Computed values

We ran r2SCAN meta-GGA on orthorhombic HfFe2O (Cmmm) (spins up-up-down) and found that its maximum local spin moment is 2.957 Bohr magnetons and its ΔE vs. the FM-start solution is 46.86 meV per Fe atom. We ran DFT (PBEsol) on trigonal Fe2In3 (P-3m1) and found that its total magnetic moment per atom is 0.9 μB/atom. We ran MACE-MPA-0 (machine-learned potential) on rhombohedral ordered Ba0.5Sr0.5ZrO3 (R3m) (at 20 GPa) and found that its cell volume per atom is 14 Å³/atom. When cubic VCo2Ge (Fm-3m) is calculated with HSE12s (remark: doubtful), the cell volume per atom is 13 Å³/atom. We ran DFT-LDA on hexagonal FeGa2Al6 (P-62m) (spins up-up-down) and found that its DOS within ~0.4 eV of E_F is 0.354 states/eV per atom, its electron spin polarization in an energy window around E_F is -0.17 % and its maximum local spin moment is 0.374 Bohr magnetons. We ran r2SCAN meta-GGA on tetragonal Y6In2CN (P4/mmm) and found that its DOS within ~0.2 eV of E_F is 0.325 states/eV per atom. When rhombohedral Mg2Fe3Al (R-3m) is calculated with DFT-LDA, the cell volume per atom is 13 Å³/atom. We ran LAK on hexagonal Ca3Hg3As2Sb (P-62m) (remark: doubtful) and found that its DOS within ~0.2 eV of E_F is 0.253 states/eV per atom. We ran SCAN on monoclinic SnPtS2Te2 (P2/m) (+2.4% biaxial strain in the (001) plane) and found that its DOS within ~0.2 eV of E_F is 0.116 states/eV per atom. We ran AM05 on tetragonal MgAg2HfSe4 (I-4) and found that its cell volume per atom is 27 Å³/atom. When trigonal SiC (P3m1) (+2% uniaxial strain along [1-100]) is calculated with PET-OMAD-S (machine-learned potential), the E_strain is 5.676 meV atom⁻¹ and the σ_uniaxial (tensile > 0) is 8.704 GPa. When rhombohedral W3VCrN5 (R3m) is calculated with DFT (PBEsol) (remark: not the ground state), the ΔH_f is -0.4 eV atom⁻¹. When triclinic C10H15N3O8 (P1) (at 2 GPa) is calculated with HSE06+D3 (remark: doubtful), the harmonic mean of the directional hole effective masses is 5.605 m_0. When tetragonal Rb2CdGeTe4 (I-42m) is calculated with DFT (PBEsol), the ΔH_f is -0.6 eV atom⁻¹. We ran MACE-MPA-0 (machine-learned potential) on trigonal CoAg4Cu3 (P3m1) (-0.75% biaxial strain in the (10-10) plane) and found that its cell volume per atom is 15 Å³/atom. We ran r2SCANh on BiGa2FeO6 (R3) (on the lattice of BiIn2FeO6) and found that its calculated energy gap is 2.3 eV. We ran PET-MAD-S 1.6+D3(BJ) (machine-learned potential) on monoclinic C2H6Cl2SO (P2_1) (remark: without LO-TO splitting) and found that its highest phonon wavenumber at q = 0 (without LO–TO splitting) is 3175 cm-1. We ran HSE06 hybrid DFT on monoclinic ordered Cd0.2Zn0.8Se0.6Te0.4 (Cm) (+1.6% biaxial strain in the (001) plane) and found that its cell volume per atom is 27 Å³/atom. When CsCl-type PdIn (+3% biaxial strain in the (111) plane) is calculated with LAK, the cell volume per atom is 20 Å³/atom. When tetragonal ordered Ba0.5Sr0.5TiO3 (P4mm) is calculated with HSEsol, the calculated lowest direct band-gap energy E_dir is 3.567 eV. As measured, Ba0.5Sr0.5TiO3 (alloy, Pm-3m) has a smallest direct gap of 3.96 eV (film, optical transmittance). When rhombohedral Zr5Si2C3 (R-3m) (on the lattice of Zr5Ga2C3) is calculated with optB86b-vdW, the calculated energy gap is 0.0 eV. When tetragonal TiAu8 (I4/mmm) is calculated with MACE-MPA-0 (machine-learned potential), the bulk modulus K is 130 GPa. When orthorhombic C2Cl2FNS (P2_12_12_1) (+1.2% biaxial strain in the (001) plane) is calculated with HSE06+D3, the cell volume per atom is 21 Å³/atom. When unstrained C2Cl2FNS (P212121) is measured, the volume is 20.56 Å³/atom (193 K, diffraction). When LN-type ZnTiO3 is calculated with DFT (PBEsol), the bulk modulus K is 192 GPa.